Computed values

Crystal & Space group & System & Method & Remark & Result & experiment \\
\hline
ThN & - & thin film exposing the (001) face, slab thickness of about 13 Å & DFT-PBEsol & - & electronic DOS in a window of about ±0.2 eV centered on the Fermi energy 0.427 states/eV per atom & - \\
Zr$_4$C$_3$Si & P6$_3$/mmc, No. 194 & - & DFT-PBEsol & doubtful & electronic DOS in a window of about ±0.4 eV centered on the Fermi energy 0.217 states/eV per atom & - \\
CuBC$_4$N$_4$ & P-43m, No. 215 & Sb-for-Cu substitution, sublattice concentration 1/4 & DFT-HSE06 & doubtful: it includes the strain energy of another functional's geometry & substitutional energy 3.51 eV & - \\
Hf2Zr4Si3 & Amm2 & - & DFT-PBEsol & - & computed band-gap energy 0.00 eV & - \\
TiV$_2$O$_5$(001) surface & Cmcm, No. 63 & 14.6 Å thick layer & DFT-r2SCAN & - & conduction band minimum below the vacuum level 3.59 eV & - \\
In4HgSe3 & Pmn21 & (110) surface, 12.0 Å film & r2SCAN+D4 & - & conduction band minimum below the vacuum level 3.87 eV & - \\
BiAlBa$_2$O$_6$ & Fm-3m, No. 225 & Ir-for-Bi substitution, sublattice concentration 1/4 & DFT-PBEsol & doubtful: the moment doesn't fit the electron count, so bands are partly filled on this k-mesh & computed maximum gap around the Fermi energy 1.182 eV; computed gap between the highest occupied and lowest unoccupied levels 0.000 eV & - \\
Na$_2$Te$_3$Mo$_3$O$_{16}$ & C2, No. 5 & neutral vacant O site (site 6 of 8), 24-atom host supercell & r2SCAN-L & - & computed maximum gap around the Fermi energy 1.649 eV; computed gap between the highest occupied and lowest unoccupied levels 0.982 eV & undoped Na2Te3Mo3O16 (C2): band gap = 2.95 eV \\
ordered Hf$_{0.5}$Zr$_{0.5}$Cu$_3$ & Pmm2, No. 25 & Au-for-Cu substitution (site 3 of 4), sublattice concentration 1/24 & DFT-HSE06 & - & substitutional energy -0.67 eV & - \\
ZnCu$_2$IrSc$_4$(10-10) surface & R-3m, No. 166 & 5.3 Å thick layer & r2SCAN+D3(BJ)-ATM & - & γ$_{surf}$ 1.83 J m-2 & - \\
Ta2WCu & P4/mmm & (110) surface, 6.9 Å film & r2SCAN+SOC & - & γ$_{surf}$ 2.69 J m-2 & - \\
Al$_4$InP$_3$Sb$_2$(11-20) surface & R3m, No. 160 & 8.2 Å thick layer & DFT-HSE06 & - & computed band-gap energy 1.54 eV & - \\
Ni$_2$SiO$_4$ & Fd-3m, No. 227 & B-for-Ni substitution, sublattice concentration 1/8 & HISS & - & computed maximum gap around the Fermi energy 2.547 eV; computed gap between the highest occupied and lowest unoccupied levels 1.975 eV; net magnetic moment of the simulation cell (spin only) 13 Bohr magnetons; largest on-site spin moment 1.770 Bohr magnetons & - \\
FeTlRb$_2$O$_4$ & I-4, No. 82 & - & DFT-r2SCAN & not the ground state & density ρ 5.543 g cm⁻³; mean nearest-neighbour (NN) spacing 2.161 Å; cell length a 6.141 Å; cell parameter along the c axis 7.867 Å; average distance d$_{avg}$ from Rb to the 4 nearest atoms 2.868 Å & - \\
MgLa2Zn & Fm-3m & neutral Zn-on-Mg antisite, 32-atom cell & DFT-r2SCAN & - & average outward displacement of the defect's nearest neighbors -0.131 Å; displacement d$_{max}$ of the most displaced host atom 0.131 Å & - \\
SnPb$_3$S$_4$ & Amm2, No. 38 & neutral antisite S on the Pb sublattice (site 1 of 2), 24-atom simulation cell, with respect to the elemental phases & r2SCAN+rVV10 & - & formation energy E$_f$ 2.75 eV & - \\
Bi$_2$S$_2$Te & R3m, No. 160 & 2D slab, thickness 1 layer & r2SCAN+D3(BJ) & - & computed band-gap energy 1.37 eV & - \\
AlGa$_2$InAs$_4$ & Pmm2, No. 25 & neutral antisite Al on the In sublattice, 32-atom simulation cell, with respect to the elemental phases & SevenNet-0+D3(BJ) (machine-learned potential) & - & formation energy E$_f$ -0.59 eV & - \\
InPdPtLa & P-6m2, No. 187 & - & PET-MAD-S 1.6 (machine-learned potential) & - & G$_H$ 31.69 GPa; Hill-averaged Young's modulus 84.63 GPa; elastic stiffness c11 143.1 GPa; elastic stiffness c12 77.23 GPa; elastic stiffness c13 58.32 GPa; elastic stiffness c33 109.9 GPa & - \\
Au$_4$TiMg(010) surface & Cmmm, No. 65 & 17.2 Å thick layer & WC & - & electronic DOS in a window of about ±0.2 eV centered on the Fermi energy 0.576 states/eV per atom & - \\
Pd$_6$MnSc & P4/mmm, No. 123 & Ti-for-Mn substitution, sublattice concentration 1/4 & DFT-r2SCAN & - & cell length a 3.942 Å; cell parameter along the c axis 7.900 Å; average bond length at the dopant site (12 nearest neighbors) 2.755 Å; relative change in volume per atom -0.086 % & - \\
Bi$_2$In$_4$Ba & P4$_2$/mnm, No. 136 & - & PET-MAD-S 1.6 (machine-learned potential) & - & bulk modulus 30 GPa & - \\
Pd$_6$CrV & P4/mmm, No. 123 & - & DFT-PBEsol & - & electronic DOS in a window of about ±0.4 eV centered on the Fermi energy 1.025 states/eV per atom; spin polarisation in the vicinity of the Fermi level 54.17 %; largest on-site spin moment 3.114 Bohr magnetons & - \\
PdSc$_2$Mg$_2$(110) surface & I4/mmm, No. 139 & 4.6 Å thick layer & SevenNet-l3i5 (machine-learned potential) & - & γ$_{surf}$ 0.70 J m-2 & - \\